Computed values

According to r²SCAN, NiRh₄Cu [P4/mmm] has a μ_Ni of 0.94 Bohr magnetons and a μ_Cu of 0.06 Bohr magnetons.
At the r²SCAN level, MnFeCoAl [F4̄3m] shows a μ_Mn of 3.19 Bohr magnetons, a μ_Fe of -1.58 Bohr magnetons and a μ_Co of 1.43 Bohr magnetons. When MnFeCoAl (alloy, F-43m) is measured, the ordered moment is 0.77 μB (for Co, 295 K, XMCD sum rules).
At the r²SCAN level, Rh₂Pt₅ [C2/m] shows a μ_Rh of 1.04 Bohr magnetons.
At the r²SCAN level, Fe₃Co [Cmmm] shows a μ_Co of 1.91 Bohr magnetons.
At the r²SCAN level, CaEu₂UO₆ [P2₁/c] shows a μ_Eu of 6.36 Bohr magnetons and a μ_U of 0.82 Bohr magnetons.
At the r2SCAN+rVV10 level, Tl₂CeU₂S₆ [C2/m] shows a μ_Ce of 0.98 Bohr magnetons and a μ_U of 2.24 Bohr magnetons.
According to r²SCAN, Ba₂Cu₃O₄F₂ [I4/mmm] has a μ_O of 0.09 Bohr magnetons.
According to r2SCAN+U, ScPuF₆ [Fm3̄m] has a μ_Pu of 4.39 Bohr magnetons.